Calculated properties

At the r2SCAN level, the (100) tetragonal InAl4Sb5 surface [I-4, #82] (slab thickness = 4.9 Å) (remark: doubtful: it includes the strain energy of another functional's geometry) shows a surface energy σ of 0.93 J/m2. At the PBEsol level, a neutral missing zinc atom (site 2 of 4) in rhombohedral ZnSe [R3m, #160] (supercell size: 32 atoms) shows a computed largest Eg near the Fermi energy of 1.268 eV and a computed gap between the highest occupied and lowest unoccupied levels of 0.000 eV. When undoped ZnSe (phase not stated) is measured, the band gap is 2.7 eV (300 K, direct; zincblende and wurtzite not distinguished). According to DD-r²SCANH, an antimony-on-magnesium substitution (site 1 of 3) in rhombohedral Mg3MoO6 [R3, #146] (1/21 substitution) (remark: doubtful) has a computed largest Eg near the Fermi energy of 2.694 eV. According to HSE06, a neutral missing thallium atom in monoclinic RbTlS5 [Cm, #8] (supercell size: 28 atoms) has a computed largest Eg near the Fermi energy of 1.730 eV, a computed gap between the highest occupied and lowest unoccupied levels of 0.842 eV, a total magnetic moment per cell of 1 Bohr magnetons and a largest single-site spin moment (m_max) of 0.178 Bohr magnetons. At the HSE06+D3 level, trigonal Zr2TiSe6 [P-31m, #162] shows a lattice parameter along the a axis of 6.405 Å, a c-axis lattice parameter of 6.261 Å, a D_calc of 5.258 g/cc, a mean distance to the closest neighbouring atom of 2.591 Å and a mean interlayer distance of 6.261 Å. At the r2SCAN level, an arsenic-on-tantalum substitution in L12 TaCo3 (1/8 substitution) shows an electronic density of states near the Fermi level (within about 0.4 eV) of 0.825 states/eV per atom. According to HSE06, triclinic K2AsPH2 [P1, #1] has a computed energy band gap of 2.46 eV. At the HSE06 level, the (100) monoclinic LaHfNbN3 surface [P21/m, #11] (slab thickness = 16.7 Å) shows an electronic density of states near the Fermi level (within about 0.2 eV) of 0.284 states/eV per atom. At the PBEsol level, monoclinic HfTiO4 [P2/c, #13] (remark: doubtful: the cells may differ in a second way, such as a distortion that only some of them made, so their differences needn't come from the stated change) shows a heat of formation of -3.40 eV per atom. Measurements on HfTiO4 (orthorhombic alpha-PbO2 type, disordered, Pbcn) find a formation enthalpy of -2034 kJ/mol (powder, 298 K, oxide-melt solution calorimetry with tabulated oxide enthalpies). At the HSE06 level, the (110) monoclinic BaBiBO4 surface [C2/m, #12] (slab thickness = 9.5 Å) shows a mean distance to the closest neighbouring atom of 1.740 Å, an extent of the slab's atomic coordinates along the surface normal of 8.645 Å and a min. internuclear distance of 1.336 Å. At the PBEsol level, monoclinic Ba2ZnCdO2S2 [Cm, #8] shows a D_calc of 5.147 g/cc, a mean distance to the closest neighbouring atom of 2.237 Å, a lattice parameter along the a axis of 25.17 Å, a unit-cell parameter b of 4.113 Å, a c-axis lattice parameter of 7.127 Å and a conventional-cell β of 106.4 degrees. According to HSE06, the (110) tetragonal ScHfRuCo surface [P4mm, #99] (slab thickness = 4.5 Å) has a computed energy band gap of 0.00 eV. At the r2SCAN level, tetragonal AgSbH4F2 [I4/mmm, #139] shows a heat of formation of -0.46 eV per atom. According to HSE06, the (100) tetragonal Ba2Ag2CoO2Se2 surface [I4/mmm, #139] (slab thickness = 8.1 Å) (remark: doubtful: the cells may be in different spin or electronic states, so their differences needn't come from the stated change) has an E_vac − E_CBM of 2.82 eV. According to r²SCAN+SOC, the (001) surface of TaCuGe [Pnma] (14.7 Å film) has an electronic density of states near the Fermi level (within about 0.2 eV) of 0.379 states/eV per atom. At the PBEsol level, TaRuNi4 [F-43m] shows an electronic density of states near the Fermi level (within about 0.4 eV) of 1.257 states/eV per atom, a spin polarisation near the Fermi level of -10.00 % and a largest single-site spin moment (m_max) of 0.293 Bohr magnetons. According to HSE06, a germanium-on-aluminum substitution in orthorhombic InAlS2 [Ima2, #46] (1/8 substitution) (remark: doubtful: it includes the strain energy of another functional's geometry) has a ΔE_sub of 3.30 eV. According to PBEsol, orthorhombic Ba3CaRu4O12 [Amm2, #38] (remark: doubtful) has a magnetization M of 0.33 μB/atom. At the PBEsol level, a neutral Pb-on-S antisite (site 3 of 3) in Pb8S5SeTe2 [P2/m] (32-atom cell, from the pure elements) shows an energy of formation of 2.80 eV. According to LC-ωPBE, H substituting for F in Ba2MgF6 [P-3m1] (1 in 18) has a computed largest Eg near the Fermi energy of 12.65 eV and a computed gap between the highest occupied and lowest unoccupied levels of 12.65 eV. At the HSE06 level, a selenium-on-phosphorus substitution in rhombohedral La8As3P3N [R-3m, #166] (1/6 substitution) shows a ΔE_sub of -1.03 eV. At the r2SCAN level, the (100) orthorhombic Mg2ZnO3 surface [Cmc21, #36] (slab thickness = 9.8 Å) shows a surface energy σ of 1.56 J/m2. According to HSE06, the (11-20) rhombohedral IrCo2NiGa4 surface [R-3m, #166] (slab thickness = 4.1 Å) has a work function Φ of 4.87 eV. According to Stillinger-Weber (force field), monoclinic Cd4ZnSTeSe3 [C2, #5] has a V/N of 27.2 Å3/atom.